Computed values

Crystal & Symmetry & Case & measured & Theory & Remark & Result \\
\hline
monoclinic ordered W0.75Mo0.25Si2 & C2/m & +0.75% uniaxial strain along [010] & - & PBEsol & - & density of states within about 0.4 eV of the Fermi level 0.124 states/eV per atom; energy relative to the unstrained cell 0.887 meV/atom; uniaxial stress, positive in tension 2.927 GPa \\
In2SbAs & P-4m2 & P-4m2 order with 67% unlike pairs & - & PET-OMAD-S+D3(BJ) (machine-learned potential) & - & volume 30.3 Å³/atom \\
rhombohedral La2GaInO6 & R-3 & - & - & PBE & doubtful & mean electron mass 0.49 m_e \\
cubic titanium monoarsenide & Fm-3m & - & - & WC & - & density of states within about 0.2 eV of the Fermi level 0.754 states/eV per atom; mean Fermi velocity 4.457 10⁵ m/s \\
trigonal elemental sulfur & P3_121 & - & S (amorphous): static permittivity 4 (298 K) & PBEsol & - & static permittivity 5.9 \\
Ti3SnO8 & Immm & - & - & r2SCAN & without LO-TO splitting & top optical phonon 796 cm-1 \\
cubic perovskite strontium titanium trioxide & - & -1% uniaxial strain along [001] & unstrained SrTiO3 (perovskite, Pm-3m): smallest direct gap 3.75 eV (ellipsometry) & HSE06 & - & calculated smallest direct gap 3.621 eV \\
tetragonal In2Fe2CSe & P4mm & -1.6% biaxial strain in the (001) plane & - & LDA & - & density of states within about 0.2 eV of the Fermi level 0.524 states/eV per atom \\
rhombohedral ordered Sc0.5Ga0.5N & R-3m & - & - & PBEsol & - & hole mass (harmonic mean over directions) 0.631 m_e \\
cubic tungstia & - & -0.5% biaxial strain in the (001) plane & - & r2SCAN & doubtful & hole mass (harmonic mean over directions) 1.641 m_e \\
rock-salt scandium(III) nitride & - & +1% uniaxial strain along [001] & - & PET-MAD-S 1.6 (machine-learned potential) & - & lowest optical phonon at the zone centre (negative if imaginary) 333.0 cm⁻¹ \\
Ga2AlBN4 & Cm & at 3 GPa & - & vdW-DF-cx & doubtful & hole mass (harmonic mean over directions) 0.800 m_e \\